DFT results

AgCuHgSnSe4 in I-4, no. 82 by HSE06+D3 => net magnetic moment μ 0.00 Bohr magnetons per atom
TaV2C2 in R-3m, no. 166 by DFT-LDA => shear modulus μ 139 GPa, elastic modulus 355 GPa
1T-HfSe2 in P-3m1, no. 164 by G0W0 with spin-orbit coupling => computed band gap 1.39 eV; vs measured: band gap = 1.24 eV (300 K, transmittance and thermoreflectance)
CaTi2SnO6 in Amm2, no. 38 by r2SCAN meta-GGA (remark: with spin-orbit coupling) => E_compound − E_competing phases 41 meV per atom
cristobalite-like GeSe2 in I-42d by HSE06 hybrid DFT => computed min. direct gap 2.72 eV, computed SOC-corrected band gap 2.31 eV; vs measured: GeSe2 (P21/c): band gap = 2.5 eV (crystalline); GeSe2 (amorphous): optical gap = 2.1 eV (298 K)
TiMo in Pm-3m, no. 221, (001) surface, sites: 2 by RPA, on RPBE's structures => adsorption energy of CO in the random phase approximation -2.75 eV
La2Ni2In in Pbam, no. 55 by r2SCAN meta-GGA => atomic volume 22.9 Å³/atom
A15 Nb3Al in Pm-3n, no. 223 by r2SCAN+rVV10 => atomic volume 17.3 Å³/atom